3C-SiC (+1.5% biaxial strain in the (110) plane, other dimensions held) was studied in Tersoff (force field), where its strain-induced change in total energy equals 8.198 meV/atom and its average in-plane stress (tensile positive) equals 8.663 GPa.
Within vdW-DF2, tetragonal MgBa2 (I4/mmm) is found to have a near-Fermi-level density of states (DOS, window half-width ≈ 0.2 eV) of 1.226 states/eV per atom and a Fermi-surface average of v_F of 3.349 10⁵ m/s.
Within r²SCAN+D3(BJ), orthorhombic ordered Ba0.5Ca0.5 (Cmmm) (on the lattice of BaSr) is found to have a near-Fermi-level density of states (DOS, window half-width ≈ 0.2 eV) of 1.370 states/eV per atom, a Fermi-surface average of v_F of 2.622 10⁵ m/s, a directionally averaged bare plasma frequency of 2.314 eV and an orientationally averaged ρλ figure of merit of 30.57 10⁻¹⁶ Ω m².
Within HSE12s+SOC, tetragonal NiCuSrP2 (I-4m2) is found to have a volume per atom of 15.7 Å^3/atom.
Within HISS, gamma-TeO2 (P212121) (+3% shear strain between [010] and [001]) is found to have a calculated band gap E_g of 4.85 eV. In the lab, unstrained TeO2 (P41212) shows a band gap of 3.58 eV (powder, 295 K, diffuse reflectance).
cubic IrTaSi (F-43m) was studied in DFT (PBEsol), where its static relative permittivity equals 25.3.
Within DFT (PBEsol), pyrochlore Lu2V2O7 (Fd-3m) (+2.4% uniaxial strain along [110], other dimensions held) is found to have a near-Fermi-level density of states (DOS, window half-width ≈ 0.4 eV) of 0.481 states/eV per atom, a spin polarization near the Fermi level of 98.03 %, a maximum spin magnetic moment on a single atom of 0.894 Bohr magnetons, a strain-induced change in total energy of 6.114 meV/atom and a tension-positive uniaxial stress of 7.239 GPa. Experimentally, unstrained Lu2V2O7 (Fd-3m) has an ordered moment of 0.95 μB (powder, for V, 5 K, SQUID saturation moment per V).
tetragonal CdGe4Te5 (I4/mmm) (on the lattice of CdSn4Te5) was studied in PET-OMat-S (machine-learned potential), where its minimum optical phonon frequency ω_min at the Γ point (imaginary modes negative) equals -113.9 cm-1.